DFT results

Measurements on TiSi2 (Fddd) find a volume of 14.14 Å³/atom (diffraction).
Q: What does r2SCAN give for C54 titanium disilicide in Fddd?
A: The volume per atom is 14.0 Å^3/atom.

Q: What does PBE give for AlBi2FeO6 in R3 (remark: doubtful)?
A: The hole eff. mass (directional harmonic avg.) is 4.684 m_e.

In the lab, unstrained Sr3V2O8 (R-3m) shows a volume of 14.10 Å³/atom (diffraction).
Task: estimate the vdW-DF result for Sr3V2O8 in R-3m (+1.2% uniaxial strain along [0001]).
Answer: volume per atom 15.1 Å^3/atom

Task: estimate the r2SCAN result for MnAu₂F₈ in P2₁/c.
Answer: max. atomic spin moment m_s 4.520 μ_B

When GaSe (P63/mmc) is measured, the band gap is 2.0 eV.
Q: What does GW (G0W0@PBE) give for beta-gallium selenide in P6₃/mmc?
A: The calculated band gap is 1.79 eV.

Task: estimate the PBEsol result for a two-dimensional (2D) nanosheet of NbMoTe₄ (+4% in-plane biaxial strain).
Answer: work function 5.16 eV

Q: What does LDA give for KC in Immm?
A: The polycrystalline transverse sound velocity is 2.212 km/s and the Debye temperature (elastic) is 256.7 K.

Task: estimate the GW (G0W0@PBE) result for tetragonal lead titanate.
Answer: calculated band gap 3.23 eV

Experiment gives GaAlO3 (alloy, R-3c) a band gap of 6.45 eV (film, XPS energy-loss onset).
Task: estimate the PBEsol result for GaAlO₃ in R3c (at 2.5 GPa).
Answer: calculated band gap 4.00 eV

Task: estimate the PET-OMAD-S (machine-learned potential) result for GaYN₂ in P3m1.
Answer: G_VRH 35.29 GPa, Young's modulus (Voigt–Reuss–Hill average) 97.13 GPa, single-crystal elastic constant C11 184.7 GPa, single-crystal elastic constant C12 100.2 GPa, single-crystal elastic constant C13 107.0 GPa and single-crystal elastic constant C33 178.3 GPa

In experiments on NaAuTe (P63/mmc), the volume is 25.54 Å³/atom (diffraction).
Q: What does LDA give for NaAuTe in P4/nmm?
A: The volume per atom is 23.4 Å^3/atom.

Q: What does LDA give for IrTe₂ (iridium ditelluride) in P3̄m1?
A: The DOS near E_F (about ±0.2 eV) is 0.581 states/eV per atom and the mean carrier speed at the Fermi energy is 5.942 10⁵ m/s.

Q: What does PET-OMAD-S (machine-learned potential) give for Ru (ruthenium) (-0.75% biaxial strain parallel to (101̄0))?
A: The strain-induced change in total energy is 3.304 meV/atom and the mean biaxial stress (tension positive) is -5.381 GPa.

When unstrained CsCl (Pm-3m) is measured, the band gap is 8.3 eV.
Task: estimate the GW (G0W0@PBE) result for alpha-cesium chloride in Pm3̄m (+0.75% biaxial strain parallel to (110)).
Answer: calculated smallest direct gap 7.436 eV

Q: What does PBEsol give for Ru₇Co in Pmmm (+2.4% biaxial strain parallel to (001))?
A: The magnetic moment per atom is 0.19 μ_B/atom.

Task: estimate the PBEsol result for Ti₂V₄TaNbSi₈ in Amm2 (ε = -2.4% along [100], all other strain components zero).
Answer: DOS near E_F (about ±0.4 eV) 0.616 states/eV per atom, strain-induced change in total energy 9.607 meV/atom and σ_uniaxial (tensile > 0) -9.057 GPa

Q: What does r2SCAN give for PtNiCu2Al4 in Pmm2 (+6.75% shear strain between [001] and [010])?
A: The DOS near E_F (about ±0.2 eV) is 0.245 states/eV per atom.

Q: What does r2SCAN give for TiMo₃N₄ in P2/m?
A: The lattice parameter a is 4.935 Å, the unit-cell edge length b is 2.857 Å, the c is 5.621 Å, the density ρ is 8.207 g/cc, the average nearest-neighbor distance ⟨d_NN⟩ is 2.150 Å and the β angle of the conventional unit cell is 90.15 °.

Task: estimate the r2SCAN result for MgGeN₂ (magnesium germanium nitride) in R3m (+1.5% biaxial strain parallel to (0001)).
Answer: volume per atom 12.2 Å^3/atom

Task: estimate the PBEsol result for Chevrel-phase LiMo₆Se₈ (-4.5% biaxial strain parallel to (0001)) (remark: doubtful).
Answer: minimum first-shell coordination distance d_min of Se 2.511 Å

Task: estimate the r2SCAN result for Ta₂MoCN₂ in P6̄m2.
Answer: volume per atom 10.8 Å^3/atom

Task: estimate the Stillinger-Weber (force field) result for Zn2SeTe in P3m1.
Answer: G_VRH 32.73 GPa, Young's modulus (Voigt–Reuss–Hill average) 86.17 GPa, single-crystal elastic constant C11 132.4 GPa, single-crystal elastic constant C12 63.30 GPa, single-crystal elastic constant C13 49.15 GPa and single-crystal elastic constant C33 118.8 GPa

Q: What does PBE+D3(BJ) give for HfSSe in P6₃mc (remark: doubtful)?
A: The DOS near E_F (about ±0.2 eV) is 0.105 states/eV per atom.

Q: What does r2SCAN give for Pb3Sn2S5 in C2/m?
A: The volume per atom is 25.8 Å^3/atom.

Experimentally, InS (Pnnm) has a formation enthalpy of -33 kcal/mol, or -0.716 eV/atom (298 K).
Q: What does MS2 give for InS (indium monosulfide) in P6₃/mmc (remark: doubtful: it includes the strain energy of another functional's geometry)?
A: The E_f is -0.38 eV atom⁻¹.

Q: What does PBE give for a two-dimensional (2D) nanosheet of Ga₃Se₂S?
A: The EA is 3.95 eV.

Q: What does HSE06 give for GeSb₂S₂Te₂ in Cm (at 0.5 GPa) (remark: doubtful: the gap is so narrow that the bands may be crossed or inverted)?
A: The calculated smallest direct gap is 0.201 eV.

Q: What does PBE give for CaCo₂CO in Fmmm (at 4 GPa)?
A: The volume per atom is 13.7 Å^3/atom.

Task: estimate the PBE result for NaNbN₂ in R3̄m (under uniaxial strain of +2% in the [11̄00] direction).
Answer: strain-induced change in total energy 5.237 meV/atom and σ_uniaxial (tensile > 0) 7.050 GPa

Measurements on SnO2 (P42/mnm) find a volume of 11.92 Å³/atom (diffraction).
Q: What does SevenNet-0+D3(BJ) (machine-learned potential) give for anatase-type tin dioxide in I4₁/amd?
A: The volume per atom is 14.0 Å^3/atom.

Q: What does HSE06@PBE give for SrBaHf₂O₆ in P4/mmm?
A: The calculated smallest direct gap is 5.465 eV.

Task: estimate the SevenNet-0 (machine-learned potential) result for Ta₂GeSi₃ in C2.
Answer: compression modulus 161 GPa